According to Boltzmann equation in PET-MAD, on a structure that the potential relaxed and DFT didn't, RbNaBr2 (R-3m) (temperature: 200) has a relative weight of the Wigner coherence term in κ_lat at 200 K (BTE with an ML interatomic potential) of 7 %, a four-phonon scattering fraction for heat-carrying phonons at 200 K (BTE, MLIP) of 13 % and a thermal-conductivity-weighted median phonon mean free path at 200 K from the BTE with a machine-learning interatomic potential of 8.2 nm.
According to PBEsol, Na6SnSb (P-6m2) has a magnetic moment per atom of 0.00 μ_B/atom.
At the r²SCAN level, La2MgZrO6 (C2/m) shows an E_form of -3.59 eV/atom.
At the HSE06 with spin-orbit coupling where it matters level, inverse spinel Zn2SnO4 (Imma) shows a me* of 0.27 m0. Experiment gives Zn2SnO4 (Fd-3m) an electron mass of 0.23 m_e.
According to HSE06, Lu2O2(SO4) (I-42m) has a calculated minimum direct band gap of 7.17 eV.
According to r2SCAN+rVV10 with independent particles and HSE06's gap, where absorption reaches 1 per μm, defect chalcopyrite HgAl2Se4 has a threshold energy hν for an absorption coefficient of 1 per micron of 2.49 eV.
According to r2SCAN+rVV10 with independent particles and r2SCAN+rVV10's gap, at long wavelengths, HfSiTe4 (Cmc2_1) has a long-wavelength birefringence in the independent-particle approximation of 0.553 and a zero-frequency IPA refractive index n(0) of 3.74.
According to r²SCAN, NaCoZnH6 (P3m1) has an E_form of -0.12 eV/atom.
At the r2SCAN+rVV10, from the optical spectrum level, TaSiAs (P4/nmm) shows an intraband plasma energy ħω_p of 2.86 eV.
According to r²SCAN, Hf4TaN5 (R-3m) has a volume per atom of 11.4 A^3/atom.
At the r²SCAN level, tetragonal LaOF shows an E_form of -4.16 eV/atom. Experimentally, LaOF (R-3m) has a formation enthalpy of -1211 kJ/mol (powder, 298 K, oxide melt drop solution calorimetry).
At the HSE06+D3 level, Ba11Sb3Te5F21 (P3m1) shows a calculated minimum direct band gap of 0.94 eV, a theoretical density of 5.48 g/cm3 and an energy above the lowest-energy combination of other phases of 37 meV per atom.
According to HSE06 with spin-orbit coupling, NaCu3Te2 (C2/m) has a calculated energy gap of 1.07 eV.
According to r2SCAN+rVV10, Na2Zn (Pnma) has a magnetic moment per atom of 0.00 μ_B/atom.
According to r²SCAN, Pb4B5P5O24 (C2) (remark: without LO-TO splitting) has a maximum zone-center phonon frequency (no LO-TO splitting) of 1318 cm⁻¹.
According to r²SCAN, beta-ZrI2 has a conduction-band density of states effective mass of 4.43 m0, a minimum directional electron effective mass of 0.40 m0, a CB to CB+1 separation ΔE at the CBM k-point of 0.01 eV, a hole DOS mass of 1.23 m0, a smallest principal effective mass of holes of 0.74 m0 and a highest hole effective mass in any crystal direction of 0.97 m0.